r2SCAN run on Ir6Cd3AlGa2 (space group No. 65) finished: mean nearest-neighbour (NN) distance of gallium for a coordination number of 8 = 2.581 angstrom
HISS run on Ra2SrCaBr8 (space group No. 12), under uniaxial strain of +1% in the [010] direction finished: calculated bandgap = 5.61 eV
r2SCAN run on LiTiCu4 (space group No. 216) (remark: without LO-TO splitting) finished: ω_max(Γ) = 359 cm⁻¹
vdW-DF-C09 run on LaAg2Au2 (space group No. 71) finished: calculated bandgap = 0.00 eV
r2SCAN run on ordered BeSe0.5Te0.5 (space group No. 122), biaxially strained by +0.75% in the (100) plane finished: calculated bandgap = 2.60 eV
r2SCANh run on MoCl3 (space group No. 167) finished: calculated bandgap = 2.40 eV
SevenNet-l3i5 (machine-learned potential) run on YScCuNi (space group No. 216) finished: lowest ω_opt(Γ) (< 0 if imaginary) = 69.47 cm⁻¹
r2SCAN+D3(BJ) run on Hf3STe2Se3 (space group P1) finished: calculated bandgap = 0.47 eV
r2SCAN run on Sr2PtPd3 (space group R-3m), -1.6% biaxial strain in the (10-10) plane finished: lattice constant c = 13.33 angstrom, density ρ = 9.646 g/cc, average nearest-neighbor distance ⟨dNN⟩ = 2.884 angstrom, minimum first-shell distance around Sr = 3.177 angstrom, longest Sr–neighbour distance in the first coordination sphere = 3.405 angstrom, ε⊥ (normal to the (10-10) plane) = 1.622 %
optB88-vdW run on MoPd2 (space group No. 63) finished: E_form = -0.11 eV atom⁻¹
HSE06 run on CsNbBr6 (space group No. 166), in the unit cell of CsNbCl6 finished: calculated direct gap Eg,dir = 2.162 eV
HSE12s run on Pt6CdAg3 (space group No. 6) finished: DOS within ~0.2 eV of EF = 0.413 states/eV per atom
PBEsol run on TaRhPtPd (space group I-4m2) finished: atomic volume = 14.9 Å3/atom
rVV10 run on Zr2S2SeTe (space group No. 156), biaxially strained by +0.5% in the (0001) plane finished: atomic volume = 25.9 Å3/atom
LDA run on Al4PAsSb2 (space group No. 115) finished: C33 = 101.4 GPa, C44 = 47.76 GPa, Poisson's ratio (Hill) = 0.261, theoretical Vickers hardness (Hv, empirical model) = 5.747 GPa, longitudinal acoustic velocity (polycrystalline average) = 5.518 km/s, polycrystalline shear wave velocity = 3.138 km/s
r2SCAN+D3(BJ) run on AlScGe2O7 (space group C2) finished: average high-frequency dielectric constant = 3.476, direction-averaged n(0) = 1.864
r2SCAN+D4 run on ordered K0.75Na0.25Cl (space group No. 65) finished: hole effective mass mh* harmonically averaged over directions = 1.615 m_e
PET-OMat-S (machine-learned potential) run on TaV3CN (space group No. 8) finished: Hill-averaged shear modulus GH = 108.1 GPa, polycrystalline Young's modulus (Hill) = 279.9 GPa, Poisson's ratio (Hill) = 0.295, longitudinal acoustic velocity (polycrystalline average) = 6.585 km/s, polycrystalline shear wave velocity = 3.549 km/s, Debye temperature from elastic constants = 521.0 K
r2SCAN+rVV10 run on Ti2S2SeTe (space group No. 156) finished: lattice parameter a = 3.518 angstrom, lattice constant c = 12.21 angstrom, density ρ = 4.647 g/cc, average nearest-neighbor distance ⟨dNN⟩ = 2.520 angstrom
PBEsol run on YP5 (space group P21/m), +1.6% uniaxial strain along [010], other dimensions held (remark: without LO-TO splitting) finished: ω_max(Γ) = 486 cm⁻¹
SCAN0 run on cubic InN, biaxially strained by +1.6% in the (001) plane finished: atomic volume = 15.4 Å3/atom; vs experimental value: unstrained InN (P63mc): volume = 15.39 Å³/atom (diffraction)
PBEsol run on BiInSb2Te6 (space group No. 44) (remark: without LO-TO splitting) finished: ω_max(Γ) = 138 cm⁻¹
GFN1-xTB (tight binding) run on B3N2P (space group No. 119), biaxially strained by -1.5% in the (110) plane finished: elastic strain energy = 6.560 meV atom⁻¹, direction-averaged in-plane stress σip (positive for tension) = -9.159 GPa
r2SCAN+rVV10 run on NiSe6IBr (space group No. 1) finished: atomic volume = 26.9 Å3/atom
optPBE-vdW run on Bi2Sb2SSeTe4 (space group No. 8), under uniaxial strain of -2% in the [001] direction finished: elastic strain energy = 2.032 meV atom⁻¹, uniaxial stress σ (positive in tension) = -0.982 GPa
MS2 run on BaMgO2 (space group No. 129) finished: atomic volume = 15.0 Å3/atom
HSE06 run on Cu2InAlTe4 (space group No. 82) (remark: doubtful: it includes the strain energy of another functional's geometry) finished: E_form = -0.47 eV atom⁻¹
PET-OMat-S (machine-learned potential) run on Mo2Ru4AgAl (space group No. 166), under uniaxial strain of -1.2% in the [0001] direction finished: atomic volume = 14.6 Å3/atom
HISS+SOC run on ordered Sn1.5Si1.5N4 (space group No. 166) finished: B0 = 272 GPa
PBEsol run on NaFePb2O6 (space group R3) finished: DOS within ~0.2 eV of EF = 0.415 states/eV per atom, near-EF spin polarization = -54.76 %, largest atomic spin magnetic moment = 1.504 Bohr magnetons
PBEsol run on Li2MgSiSe4 (space group No. 82) (remark: doubtful) finished: effective mass of electrons = 0.66 m_e
rVV10 run on VSnSSe3 (space group No. 8) (remark: doubtful: it relaxed to a cell whose proportions differ from the given one's by over 8%) finished: net magnetic moment μ = 0.18 Bohr magnetons per atom